{"formula": "Sn3PbO8", "sg": "Pm", "case": "+1% equibiaxial strain in (001)", "xc": "DFT (PBEsol)", "calculated smallest valence-to-conduction band gap at the same k-point [eV]": 0.678}
{"formula": "Y3CoAg2", "sg": "P4/mmm", "xc": "DFT (PBEsol)", "cell volume per atom [Å³ per atom]": 21.2}
{"formula": "NSe2", "sg": "Im-3", "xc": "CAM-B3LYP", "calculated smallest valence-to-conduction band gap at the same k-point [eV]": 3.262}
{"formula": "BaYb2NiO5", "sg": "Immm", "case": "+0.75% strain applied along the [001] axis", "xc": "PET-OMat-S (machine-learned potential)", "cell volume per atom [Å³ per atom]": 13.5, "experiment": "unstrained BaYb2NiO5 (Immm): volume 13.11 Å³/atom (diffraction)"}
{"formula": "LaCoIn6", "sg": "P4/mmm", "xc": "DFT (PBEsol)", "DOS within ~0.2 eV of EF [states/eV per atom]": 0.441, "Hill-averaged shear modulus GH [GPa]": 32.04, "VRH Young's modulus [GPa]": 83.18, "C11 [GPa]": 106.9, "C12 [GPa]": 51.94, "C13 [GPa]": 50.27}
{"formula": "CrHfCN", "sg": "Imma", "xc": "HSE12s", "calculated band gap Eg [eV]": 0.00}
{"formula": "Fe3Ni", "sg": "P2/m", "case": "+2% strain applied along the [100] axis", "xc": "DFT (PBEsol)", "cell parameter a [Å]": 2.471, "lattice constant b [Å]": 3.956, "length of lattice vector c [Å]": 4.632, "theoretical density [g/cm³]": 8.427, "average nearest-neighbor distance [Å]": 2.414, "smallest first-neighbour distance of nickel [Å]": 2.425}
{"formula": "CuGaBr4", "sg": "I-4", "xc": "DFT (r2SCAN)", "C33 [GPa]": 23.65, "C44 [GPa]": 11.94, "Voigt-Reuss-Hill Poisson ratio ν_VRH": 0.224, "vL (polycrystal) [km s⁻¹]": 2.163, "transverse wave speed cT in a polycrystalline solid [km s⁻¹]": 1.291, "θD from elastic constants [K]": 137.3}
{"formula": "KLiZnO2", "sg": "C2/m", "xc": "DFT (PBEsol)", "ΔHf [eV per atom]": -1.60}
{"formula": "Ba4Zr3O10", "sg": "I4/mmm", "xc": "GAM", "calculated band gap Eg [eV]": 3.25}
{"formula": "GeP", "sg": "Cmc2_1", "case": "keeping the SiP lattice", "xc": "HSE06+D3(BJ)", "calculated smallest valence-to-conduction band gap at the same k-point [eV]": 1.948, "experiment": "unstrained GeP (C2/m): band gap 0.9 eV"}
{"formula": "MnFe3Co", "sg": "I4mm", "xc": "PBEsol+DMFT", "long-time d-shell moment in the paramagnet (maximum over sites) [μ_B]": 2.592, "maximum instantaneous local moment of a d shell [μ_B]": 3.038}